aluminum nitride (AlN) [P6̄m2, hexagonal], at 3 GPa | PW91 | atomic volume: 8.9 Å^3/atom [measured: AlN (P63mc) at ambient pressure: volume 10.43 Å³/atom (diffraction)]
TaWMo₂S₈ [Pmm2, orthorhombic] | GFN1-xTB (tight binding) | atomic volume: 17.1 Å^3/atom
Au₃Ag₂In₂Sn₃ [Pm, monoclinic] | DFT-r2SCAN | atomic volume: 22.7 Å^3/atom
Ta₂Nb₂VMoN₆ [P6̄, hexagonal], uniaxial strain ε = +3% along [0001] | DFT-PBEsol | atomic volume: 10.9 Å^3/atom
vacancy-ordered double perovskite rubidium hexabromostannate [Fm3̄m, cubic] | SevenNet-l3i5+D3(BJ) (machine-learned potential) | atomic volume: 33.8 Å^3/atom
B1 lead telluride | DFT-PBE | atomic volume: 35.4 Å^3/atom [measured: volume 33.90 Å³/atom (diffraction)]
Bi₇Sb [R3m, rhombohedral], uniaxial strain ε = -2% along [0001] | MACE-MPA-0 (machine-learned potential) | atomic volume: 36.3 Å^3/atom
TiGe₃O₈ [C2/m, monoclinic], biaxially strained by +1% in the (010) plane | DFT-r2SCAN | atomic volume: 9.8 Å^3/atom